Simulation summary

According to GGA-PBE, TiVO₄ (#113) (+1.5% biaxial strain in (001), no Poisson relaxation) has a net magnetization of 0.17 Bohr magnetons per atom. According to GGA-PBEsol, KBiHf2O6 (Amm2) (at 8 GPa) (remark: doubtful) has an electron effective mass of 1.01 mₑ. At the PBE+D3(BJ) level, MoSSe (#187) (ε_biax = -1% in the (0001) plane) shows an elastic strain energy of 3.160 meV/atom and a mean in-plane normal stress in the tension-positive convention of -2.613 GPa. At the r²SCAN level, GeSSe (#11) shows a computed VBM–CBM gap of 0.00 eV. According to GGA-PBEsol, ordered Hg₀.₅Zn₀.₅S (#3) (-2.4% uniaxial strain parallel to [001]) has a distance from sulfur to the furthest atom in its first coordination sphere of 2.612 angstrom and an average Poisson strain of 0.960 %. At the GGA-PBEsol level, a 2D form of SnO shows an IP of 5.51 eV. At the BLYP level, Au shows an electronic DOS in a window of about ±0.2 eV centered on the Fermi energy of 0.292 states/eV per atom, a mean carrier speed at the Fermi energy of 13.58 10⁵ m/s, a G_VRH of 23.04 GPa, a VRH Young's modulus of 65.41 GPa, an elastic constant C11 of 149.9 GPa and an elastic constant C12 of 127.4 GPa. Experiment gives Au (Fm-3m) a shear modulus of 28.5 GPa (fcc), a Young's modulus of 78 GPa (fcc), a C11 of 186 GPa (fcc) and a C12 of 157 GPa (single crystal, 298 K, adiabatic). At the GGA-PBEsol level, RbAgIn₂Br₈ (#2) (at 1 gigapascals) shows a mean atomic volume of 29.3 A^3/atom. According to GGA-PBE, BeCd2HgTe4 (Pm) (+0.75% biaxial strain in the (010) plane) has a mean atomic volume of 32.8 A^3/atom. At the r2SCAN+rVV10 level, ordered Ge₀.₂₅Si₀.₇₅C (#25) shows a distance from carbon to the furthest atom in its first coordination sphere of 1.690 angstrom. At the PBE+D3(BJ) level, GeSiO4 (Cmmm) (+2.4% uniaxial strain along [001]) shows a computed VBM–CBM gap of 2.88 eV. According to PBE+D3(BJ), Al₂AsN (#123) (-3% uniaxial strain parallel to [100]) (remark: without LO-TO splitting) has a top zone-centre optical mode of 477 cm^-1. According to B3LYP, WMoO6 (P21/m) has a computed VBM–CBM gap of 1.62 eV. According to PBE+D3(BJ), ZnSe (#181) (remark: without LO-TO splitting) has a top zone-centre optical mode of 235 cm^-1. Measurements on ZnSe (zincblende, F-43m) find a highest zone-centre phonon of 207 cm⁻¹ (Raman scattering). At the SevenNet-0 (machine-learned potential) level, Hf3Zr2O10 (R-3m) shows a mean atomic volume of 11.1 A^3/atom. At the GGA-PBEsol level, a 2D form of BiSc₃SeTe₅ (remark: doubtful) shows an EA of 4.28 eV. According to GGA-PBEsol, FeCo₃ (#47) has a computed VBM–CBM gap of 0.00 eV. According to PBE+D3(BJ), chalcopyrite ZnGeAs₂ (under uniaxial strain of +1.5% in the [001] direction, other dimensions fixed) has an elastic strain energy of 1.461 meV/atom and a tension-positive uniaxial stress of 1.503 GPa. At the GGA-PBE level, ZrO2 (P42/nmc) (+1% uniaxial strain along [110], other dimensions held) shows a softest optical mode frequency at q = 0 (negative if unstable) of 56.34 cm^-1. According to PET-OMat-S (machine-learned potential), RuPtGeSi (#4) has a K_0 of 190 GPa. According to r²SCAN, Pb₄C₃Ge (#215) has an E_f of 1.23 eV per atom. According to GGA-PBEsol, VW₃MoC₄N (#8) (+1.5% uniaxial strain parallel to [100]) has a mean atomic volume of 10.1 A^3/atom. According to vdW-DF-C09, InGa₂As₃ (#156) (ε_biax = +0.8% in the (101̄0) plane) (remark: doubtful: the gap is so narrow that the bands may be crossed or inverted) has a computed VBM–CBM gap of 0.02 eV. At the HSE06@PBE level, a 2D form of HfZrS₂Se₂ (+2% equibiaxial in-plane strain) (remark: doubtful) shows an IP of 6.51 eV. At the SevenNet-l3i5 (machine-learned potential) level, ordered Ga₀.₅Al₀.₅N (#31) shows an E_f of -0.98 eV per atom. At the GGA-PBEsol level, Pt2Si (Pnma) (on the lattice of Ni2Si) shows an electronic DOS in a window of about ±0.4 eV centered on the Fermi energy of 0.268 states/eV per atom. According to r²SCAN, PbSi4C3Ge2 (R3m) (at 8 GPa) has an electronic DOS in a window of about ±0.2 eV centered on the Fermi energy of 0.159 states/eV per atom. At the GGA-PBEsol level, CdHgZnSe₃ (#156) shows a density ρ of 6.453 g/cm3, a mean nearest-neighbour (NN) spacing of 2.542 angstrom, a unit cell dimension a of 4.196 angstrom, a lattice parameter c of 10.38 angstrom and a mean distance d_avg of the 4 nearest atoms from the Se site of 2.582 angstrom. According to r²SCAN, L10 NiFe (ε_biax = +3% in the (100) plane) has an electronic DOS in a window of about ±0.2 eV centered on the Fermi energy of 0.595 states/eV per atom, a mean carrier speed at the Fermi energy of 5.221 10⁵ m/s, a DOS spin polarization near E_F of -57.51 % and a maximum atom-resolved spin moment of 2.915 μ_B. As measured, unstrained NiFe (alloy, Fm-3m) has an ordered moment of 2.6 μB (for Fe, neutron diffuse scattering). At the GGA-PBEsol level, Au₄CuAgSn₆ (#156) (+0.5% uniaxial strain parallel to [0001]) shows a unit cell dimension a of 4.292 angstrom, a lattice parameter c of 16.40 angstrom, a density ρ of 10.61 g/cm3, a mean nearest-neighbour (NN) spacing of 2.750 angstrom, a minimum first-shell distance around Au of 2.588 angstrom and a distance from gold to the furthest atom in its first coordination sphere of 2.857 angstrom. According to GGA-PBEsol, LiPOS (#156) has an electron effective mass of 0.33 mₑ. At the GGA-PBE level, LaGaBi₂O₆ (#146) shows a K_0 of 91 GPa.